DFT results

At the r2SCAN+D3(BJ) level, TiSn₃Se₈ (No. 10) shows an average volume per atom of 25.4 Å³ per atom.

At the r2SCAN+rVV10 level, Ta₄Nb₃C₇ (No. 160) (+2% biaxial strain in the (0001) plane) shows an average volume per atom of 11.4 Å³ per atom.

At the PET-OMAD-S (machine-learned potential) level, epsilon-FeSi (P213) (at 16 GPa) shows an average volume per atom of 10.0 Å³ per atom.

At the PET-OMat-S (machine-learned potential) level, PdCrO₂ (No. 12) (remark: doubtful) shows an average volume per atom of 11.9 Å³ per atom.

According to r2SCAN+rVV10, CuPt-ordered InGaAs₂ (No. 160) has an average volume per atom of 25.4 Å³ per atom.

At the CHGNet 0.3.0 (machine-learned potential) level, InNbS4 (Cmmm) (at 4 GPa) shows an average volume per atom of 21.9 Å³ per atom.

According to MACE-MPA-0 (machine-learned potential), WMoB₄ (No. 164) (+1.2% biaxial strain in the (0001) plane) has an average volume per atom of 9.4 Å³ per atom.

At the DFT (PBE) level, AgSbSe₂ (silver antimony diselenide) (No. 156) shows an average volume per atom of 31.0 Å³ per atom.

According to MACE-MPA-0+D3(BJ) (machine-learned potential), W₂S₃Se (No. 11) has an average volume per atom of 18.4 Å³ per atom.

At the PET-OMat-S (machine-learned potential) level, Hf₂Ti₃N₅ (No. 139) (+2.4% uniaxial strain along [001]) shows an average volume per atom of 10.7 Å³ per atom.

According to DFT (PBE), B2 PdIn (+2% biaxial strain in the (001) plane) has an average volume per atom of 18.3 Å³ per atom.

At the PET-MAD-S 1.6 (machine-learned potential) level, InGa₂P₂As (No. 156) (at 2 GPa) shows an average volume per atom of 22.2 Å³ per atom.

According to PBE+D3, ZnGeN2 (P-6m2) has an average volume per atom of 13.5 Å³ per atom. In the lab, ZnGeN2 (Pna21) shows a volume of 11.40 Å³/atom (diffraction).

At the DFT (PBE) level, W₂MoSe₉ (No. 65) shows an average volume per atom of 33.0 Å³ per atom.

According to PBE+D3(BJ), TeSe5 (P1) has an average volume per atom of 25.5 Å³ per atom.

According to rev-vdW-DF2, IrPt₃Ge₂Si₂ (No. 6) (+1% biaxial strain in the (001) plane) has an average volume per atom of 16.1 Å³ per atom.